Calculated properties

GFN1-xTB (tight binding) run on rutile (titanium(IV) oxide) finished: volume = 9.3 Å³ per atom; vs measured: volume = 10.41 Å³/atom (diffraction)
HSE06@PBE run on SnSSe (Cm, #8), +2% strain along the [010] axis, no transverse cell relaxation finished: calculated smallest direct gap = 1.398 eV
DFT-PBEsol run on Fe2Pt3Co3 (P4mm), +1.6% biaxial strain in the (001) plane finished: calculated band gap = 0.00 eV
DFT (LDA) run on rhombohedral LaAlO3 (R-3c), +3% biaxial strain in the (11-20) plane finished: lowest optical phonon at the zone centre (negative if imaginary) = -60.97 cm⁻¹, mean electronic relative permittivity = 4.728, long-wavelength refractive index (mean over directions) = 2.174; vs measured: unstrained LaAlO3 (R-3c): refractive index = 2 (single crystal, at 611 nm); unstrained LaAlO3 (perovskite, R-3c): electronic permittivity = 4.51 (single crystal, FTIR reflectivity with factorized TO-LO fit)